First-principles data

* Sn3S2Se4 in R3: PET-MAD-S 1.6+D3(BJ) (machine-learned potential) (remark: without LO-TO splitting) highest phonon wavenumber at q = 0 (without LO–TO splitting) 311 1/cm
* C15 ZrV2 in Fd-3m, +2.4% biaxial strain in the (001) plane, other dimensions held: MACE-MPA-0 (machine-learned potential) (remark: without LO-TO splitting) highest phonon wavenumber at q = 0 (without LO–TO splitting) 127 1/cm
* W2MoSi6 in C222, +2% biaxial strain in the (001) plane: GGA-PBE (remark: without LO-TO splitting) highest phonon wavenumber at q = 0 (without LO–TO splitting) 412 1/cm
* GaAlP2 in P3m1, at 2 GPa: GGA-PBEsol (remark: without LO-TO splitting) highest phonon wavenumber at q = 0 (without LO–TO splitting) 450 1/cm
* InAlP2 in P-4m2: GGA-PBEsol (remark: without LO-TO splitting) highest phonon wavenumber at q = 0 (without LO–TO splitting) 422 1/cm
* HgTe (mercury telluride) in F-43m: LDA (remark: without LO-TO splitting) highest phonon wavenumber at q = 0 (without LO–TO splitting) 118 1/cm [experiment: HgTe (zinc blende, F-43m): highest zone-centre phonon = 116 cm⁻¹ (film, 1.5 K, resonant Raman scattering)]
* MgIn2HfO6 in P-3m1: GGA-PBEsol (remark: without LO-TO splitting) highest phonon wavenumber at q = 0 (without LO–TO splitting) 665 1/cm
* 1T-TiSe2 in P-3m1: r2SCAN+rVV10 (remark: without LO-TO splitting) highest phonon wavenumber at q = 0 (without LO–TO splitting) 304 1/cm
* CsSrF3 in Pm-3m: GGA-PBEsol (remark: without LO-TO splitting) highest phonon wavenumber at q = 0 (without LO–TO splitting) 348 1/cm
* In5As3Sb2 in I-4m2: MACE-MPA-0 (machine-learned potential) (remark: without LO-TO splitting) highest phonon wavenumber at q = 0 (without LO–TO splitting) 203 1/cm
* HfSiSe (hafnium silicon selenide) in P4/nmm, -2% biaxial strain in the (001) plane: PET-OMat-S (machine-learned potential) (remark: doubtful: it relaxed to a cell whose proportions differ from the given one's by over 8%; without LO-TO splitting) highest phonon wavenumber at q = 0 (without LO–TO splitting) 350 1/cm
* Hg2SeS in P-4m2: revPBE+D3(BJ) (remark: without LO-TO splitting) highest phonon wavenumber at q = 0 (without LO–TO splitting) 229 1/cm
* ScGaN2 in P4/mmm: PET-OMAD-S (machine-learned potential) (remark: without LO-TO splitting) highest phonon wavenumber at q = 0 (without LO–TO splitting) 564 1/cm
* KAuBr2 in P-3m1: PET-MAD-S 1.6 (machine-learned potential) (remark: without LO-TO splitting) highest phonon wavenumber at q = 0 (without LO–TO splitting) 147 1/cm
* TiN (titanium nitride), -1.5% biaxial strain in the (001) plane: PET-OMAD-S (machine-learned potential) (remark: without LO-TO splitting) highest phonon wavenumber at q = 0 (without LO–TO splitting) 572 1/cm
* HfSe2 (hafnium diselenide), freestanding sheet: optB88-vdW (remark: without LO-TO splitting) highest phonon wavenumber at q = 0 (without LO–TO splitting) 222 1/cm